Formula	Space group	System	measured	Method	Remark	Result
AcSBr	P4/nmm	-1.2% uniaxial strain along [001]	-	GGA-PBEsol	-	average volume per atom 30.5 A^3/atom
tetragonal ZrHfCB	P4/mmm	-	-	DFT-LDA	-	mean density of states in a window of roughly ±0.2 eV centred on E$_F$ 0.344 states/eV per atom; avg. Fermi velocity v$_F$ 6.921 10⁵ m/s; G$_H$ 137.8 GPa; VRH Young's modulus 341.3 GPa; C11 384.2 GPa; C12 174.4 GPa
monoclinic PbThK$_2$SeS$_3$	Pm	-	-	HSE	-	computed bandgap 2.53 eV
In5AlAs6	P3m1	-1.5% uniaxial strain along [1-100]	-	PET-MAD-S 1.6+D3(BJ) (machine-learned potential)	-	total energy per atom referenced to zero strain 1.336 meV/atom; uniaxial stress (+ tensile, − compressive) -1.085 GPa
tetragonal TiCu$_2$Ag	I$\bar{4}$m2	-	-	DFT-LDA	-	computed bandgap 0.00 eV
Na4BaSr3As4	P-43m	-	-	r2SCAN+SOC	-	mixing energy relative to NaSrAs and NaBaAs in the F$\bar{4}$3m structure 4.684 meV/atom
rhombohedral SrBaRbO$_6$Br	R3m	-	-	rMS-RPBEl	-	m$_e$* 0.81 m₀
rhombohedral vanadium diboride (VB$_2$)	R$\bar{3}$m	-	-	HSE	without LO-TO splitting	highest Γ-point phonon frequency 1000 1/cm
full-Heusler AlFe$_2$Ta	Fm$\bar{3}$m	+1.6% biaxial strain in the (110) plane	-	MS2	-	average volume per atom 12.9 A^3/atom
hexagonal IrLi	P$\bar{6}$m2	-	-	vdW-DF	-	heat of formation -0.29 eV atom⁻¹
LiBeP	F-43m	-	-	HSE	-	computed direct gap E$_g$,dir 3.602 eV
1T-niobium ditelluride	P$\bar{3}$m1	+0.75% uniaxial strain along [11-20]	unstrained NbTe2 (C2/m): volume = 26.20 Å³/atom (diffraction)	optB86b-vdW	-	average volume per atom 26.5 A^3/atom
HfNbGe2	R-3m	-	-	BEEF-vdW	-	average volume per atom 19.1 A^3/atom
tetragonal Sn$_2$HgMgP$_4$	I$\bar{4}$	-	-	WC	-	computed bandgap 0.51 eV
tetragonal AlInZr$_2$	P4/mmm	+1% biaxial strain in the (100) plane	-	HSE	-	computed bandgap 0.00 eV
monoclinic In$_3$P$_2$As	Cm	-	-	GFN1-xTB (tight binding)	-	B$_0$ 62 GPa